Calculated properties

LaZnPO [P3m1]
functional: G0W0@r2SCAN
minimum direct G0W0 band gap (r2SCAN starting point): 2.55 eV
minimum direct gap minus fundamental gap from G0W0 on top of r2SCAN: 0.26 eV
observed: LaZnPO (P4/nmm): band gap = 1.5 eV (approximate)

LiNbO3-type TiZnO3 [R3c]
functional: G0W0@r2SCAN
minimum direct G0W0 band gap (r2SCAN starting point): 4.94 eV
minimum direct gap minus fundamental gap from G0W0 on top of r2SCAN: 0.06 eV
observed: TiZnO3 (R-3): band gap = 3.1 eV

ordered SnTe0.5Se1.5 [P-3m1], start: r²SCAN
functional: G0W0@r2SCAN
minimum direct G0W0 band gap (r2SCAN starting point): 0.86 eV
minimum direct gap minus fundamental gap from G0W0 on top of r2SCAN: 0.09 eV

CuCsO2 [Immm], start: r²SCAN
functional: G0W0@r2SCAN
minimum direct G0W0 band gap (r2SCAN starting point): 3.52 eV
minimum direct gap minus fundamental gap from G0W0 on top of r2SCAN: 0.37 eV

ZnBr2 [P3_121]
functional: G0W0@r2SCAN
minimum direct G0W0 band gap (r2SCAN starting point): 5.62 eV
minimum direct gap minus fundamental gap from G0W0 on top of r2SCAN: 0.00 eV

KAlTe2 [I-42d]
functional: G0W0@r2SCAN
minimum direct G0W0 band gap (r2SCAN starting point): 3.59 eV
minimum direct gap minus fundamental gap from G0W0 on top of r2SCAN: 0.00 eV

ordered Hf0.5Ti0.5O2 [I-4m2]
functional: G0W0@r2SCAN
minimum direct G0W0 band gap (r2SCAN starting point): 4.33 eV
minimum direct gap minus fundamental gap from G0W0 on top of r2SCAN: 0.36 eV

cubic PbF2, start: r²SCAN
functional: G0W0@r2SCAN
minimum direct G0W0 band gap (r2SCAN starting point): 7.29 eV
minimum direct gap minus fundamental gap from G0W0 on top of r2SCAN: 0.16 eV
observed: band gap = 5.0 eV (CaF2 type, approximate)

SnCaSr [Pnma], start: r²SCAN
functional: G0W0@r2SCAN
minimum direct G0W0 band gap (r2SCAN starting point): 0.82 eV
minimum direct gap minus fundamental gap from G0W0 on top of r2SCAN: 0.00 eV

NbCs2OF5 [I4mm]
functional: G0W0@r2SCAN
minimum direct G0W0 band gap (r2SCAN starting point): 8.47 eV
minimum direct gap minus fundamental gap from G0W0 on top of r2SCAN: 0.00 eV

Na4SrAs2 [R-3m], start: r²SCAN
functional: G0W0@r2SCAN
minimum direct G0W0 band gap (r2SCAN starting point): 1.60 eV
minimum direct gap minus fundamental gap from G0W0 on top of r2SCAN: 0.03 eV

tetragonal BiOBr [P4/nmm], start: r²SCAN
functional: G0W0@r2SCAN
minimum direct G0W0 band gap (r2SCAN starting point): 3.90 eV
minimum direct gap minus fundamental gap from G0W0 on top of r2SCAN: 0.39 eV
observed: smallest direct gap = 3.0 eV (293 K, optical absorption)

Zr2ScO5Br [Pmn2_1]
functional: G0W0@r2SCAN
minimum direct G0W0 band gap (r2SCAN starting point): 4.96 eV
minimum direct gap minus fundamental gap from G0W0 on top of r2SCAN: 0.05 eV

Hg2Ti2O9P2 [I4/m], start: r²SCAN
functional: G0W0@r2SCAN
minimum direct G0W0 band gap (r2SCAN starting point): 3.35 eV
minimum direct gap minus fundamental gap from G0W0 on top of r2SCAN: 0.10 eV

RbBaCO3F [Imm2]
functional: G0W0@r2SCAN
minimum direct G0W0 band gap (r2SCAN starting point): 7.37 eV
minimum direct gap minus fundamental gap from G0W0 on top of r2SCAN: 0.00 eV

Ga2InLuO6 [P-1], start: r²SCAN
functional: G0W0@r2SCAN
minimum direct G0W0 band gap (r2SCAN starting point): 4.74 eV
minimum direct gap minus fundamental gap from G0W0 on top of r2SCAN: 0.11 eV

Sc2O3 [R-3c]
functional: G0W0@r2SCAN
minimum direct G0W0 band gap (r2SCAN starting point): 6.98 eV
minimum direct gap minus fundamental gap from G0W0 on top of r2SCAN: 0.15 eV
observed: Sc2O3 (Ia-3): band gap = 5.7 eV

AlCsH5As3O12 [Cc]
functional: G0W0@r2SCAN
minimum direct G0W0 band gap (r2SCAN starting point): 7.26 eV
minimum direct gap minus fundamental gap from G0W0 on top of r2SCAN: 0.00 eV

Si4OCl4 [P2/m], start: r²SCAN
functional: G0W0@r2SCAN
minimum direct G0W0 band gap (r2SCAN starting point): 3.29 eV
minimum direct gap minus fundamental gap from G0W0 on top of r2SCAN: 0.32 eV

Na3AsS4 [P-42_1c]
functional: G0W0@r2SCAN
minimum direct G0W0 band gap (r2SCAN starting point): 3.63 eV
minimum direct gap minus fundamental gap from G0W0 on top of r2SCAN: 0.00 eV

Cs2O2 [Cmce]
functional: G0W0@r2SCAN
minimum direct G0W0 band gap (r2SCAN starting point): 3.84 eV
minimum direct gap minus fundamental gap from G0W0 on top of r2SCAN: 0.00 eV

Ag2Nb4O11 [Cc]
functional: G0W0@r2SCAN
minimum direct G0W0 band gap (r2SCAN starting point): 3.77 eV
minimum direct gap minus fundamental gap from G0W0 on top of r2SCAN: 0.00 eV
observed: Ag2Nb4O11 (R3c): smallest direct gap = 3.3 eV (powder, UV-visible diffuse reflectance)

LuBaAgSe3 [Cmcm]
functional: G0W0@r2SCAN
minimum direct G0W0 band gap (r2SCAN starting point): 2.75 eV
minimum direct gap minus fundamental gap from G0W0 on top of r2SCAN: 0.28 eV

TaO2Br [Cmcm]
functional: G0W0@r2SCAN
minimum direct G0W0 band gap (r2SCAN starting point): 3.68 eV
minimum direct gap minus fundamental gap from G0W0 on top of r2SCAN: 0.05 eV